First-principles data

1. CuSn₃O₄ (space group P4mm), ε_biax = -1.6% in the (001) plane: r2SCAN+D3(BJ) average DOS within approximately ±0.2 eV of the Fermi level 0.189 states/eV per atom, strain-induced change in total energy 6.294 meV atom⁻¹, mean in-plane normal stress in the tension-positive convention -3.808 GPa
2. TiSn₂S₂Se₄ (space group P3m1), +2% [112̄0] uniaxial strain: DFT-LDA volume per atom 22.3 Å^3/atom
3. 2H-WSSe: TPSS electron band mass 0.47 m_e
4. ScVW (space group Imma): DFT-LDA (remark: doubtful) volume per atom 16.6 Å^3/atom
5. GeO (space group Fm-3m): GGA-PBE volume per atom 13.5 Å^3/atom
6. ordered ZnSi₀.₅Ge₀.₅N₂ (space group Pc), ε_biax = +2% in the (001) plane: mBJ electron band mass 0.30 m_e
7. Zr₃WN₄ (space group P6̄m2): PET-OMAD-S (machine-learned potential) E_f -1.50 eV per atom
8. Mo₂Fe (space group Fmmm), +2% [001] uniaxial strain: GGA-PBE lattice constant a 3.127 Å, lattice constant b 4.256 Å, lattice parameter c 13.12 Å, density 9.423 g/cm3, average nearest-neighbour interatomic distance 2.634 Å, distance from iron to the closest atom in its first coordination shell 2.634 Å
9. ordered Hf₀.₇₅Zr₀.₂₅O₂ (space group Amm2), -1.6% [010] uniaxial strain: GGA-PBEsol strain-induced change in total energy 2.284 meV atom⁻¹, uniaxial tensile stress (negative in compression) -4.053 GPa
10. Ga₆AsN₅ (space group P31m), ε_biax = +1.2% in the (0001) plane: GGA-PBEsol lattice constant a 5.811 Å, lattice parameter c 5.362 Å, density 5.965 g/cm3, average nearest-neighbour interatomic distance 2.000 Å, distance from gallium to the closest atom in its first coordination shell 1.943 Å, maximum distance from Ga to its first-shell neighbors 2.066 Å
11. ordered Hf₀.₂₅Zr₀.₂₅Ti₀.₅S₂ (space group Pm): GW (G₀W₀@PBE) calculated smallest direct gap 1.309 eV
12. kappa-Al₂O₃: CHGNet 0.3.0 (machine-learned potential) volume per atom 9.3 Å^3/atom; vs observed: volume 9.03 Å³/atom (diffraction)